formula & space group & system & expt. & method & remark & result \\
\hline
Ca1 Cd3 O4 & Cmmm & (001) in-plane biaxial strain of -0.5% & - & WC & doubtful: the gap is so narrow that the bands may be crossed or inverted & calculated VBM–CBM gap 0.14 eV \\
4H-Ge & P63/mmc & +4.5% shear strain between [0001] and [11-20] & unstrained Ge (diamond, Fd-3m): highest zone-centre phonon 300.7 cm⁻¹ (single crystal, 298 K, Raman scattering) & optB88-vdW & doubtful: differences from other cells or methods may come from unequal k-meshes, smearings or other settings; without LO-TO splitting & highest optical phonon frequency at Γ 274 cm⁻¹ \\
Mo2 Se4 Te2 Zr1 & Cm & - & - & rVV10 & - & formation energy per atom -0.58 eV per atom \\
wurtzite beryllium monoxide & - & [11-20]–[1-100] shear strain: +5.4% & - & WC & - & strain-induced change in total energy 9.573 meV atom⁻¹; shear stress 8.107 GPa \\
C5H6N2O5 & P-1 & (001) in-plane biaxial strain of +1.2% & - & rVV10 & doubtful & average electron effective mass 7.23 m₀ \\
Zr2CoNiSi2 & C2/m & - & - & DFT (PBEsol) & - & atomic volume 14.5 Å3/atom \\
Fe3 Sn1 & P6_3/mmc & uniaxially strained by +0.5% along [1-100] & unstrained Fe3 Sn1 (P63/mmc): saturation moment per atom 1.7 μB (single crystal, 2 K, SQUID magnetometry) & HISS & doubtful: the cells may be in different spin or electronic states, so their differences needn't come from the stated change & net magnetization 2.12 μB per atom \\
Ne (neon) & Fm-3m & - & Ne (solid, Fm-3m): bulk modulus 1 GPa (solid) & rVV10 & - & incompressibility 3 GPa \\
C2 N2 S2 Se1 & Pnma & - & - & DD-RSH-CAM & - & calculated minimum direct band gap 4.686 eV \\
CdO (cadmium monoxide) & Fm-3m & (001)-plane biaxial strain: +1.6%, cell clamped out of plane & unstrained CdO (rocksalt, Fm-3m): smallest direct gap 2.35 eV (direct optical gap) & HSE06 hybrid DFT & doubtful & calculated minimum direct band gap 1.950 eV \\
Co1 Pd7 & Fm-3m & - & - & r2SCAN meta-GGA & - & net magnetization 0.57 μB per atom \\
As4 Be1 Pb2 Zn1 & I-42m & - & - & SCAN & - & electronic DOS in a window of about ±0.2 eV centered on the Fermi energy 0.057 states/eV per atom \\
wolframite-type magnesium wolframate & - & (001) in-plane biaxial strain of -0.5% & unstrained MgWO4 (P2/c): volume 10.98 Å³/atom (diffraction) & SevenNet-0 (machine-learned potential) & - & atomic volume 11.4 Å3/atom \\
Al4 As7 B3 & Imm2 & - & - & PBE0-1/3 & - & calculated minimum direct band gap 2.686 eV \\
Fe3Co3Pt2 & Pmm2 & - & - & DFT (PBEsol) & - & electronic DOS in a window of about ±0.2 eV centered on the Fermi energy 0.973 states/eV per atom; spin polarization near the Fermi level -59.23 %; largest local magnetic moment (spin contribution) 2.804 μB \\
C8 O4 Se2 & Pnnm & under an applied pressure of 0.5 GPa & - & HSE06+D3 & - & calculated VBM–CBM gap 2.15 eV \\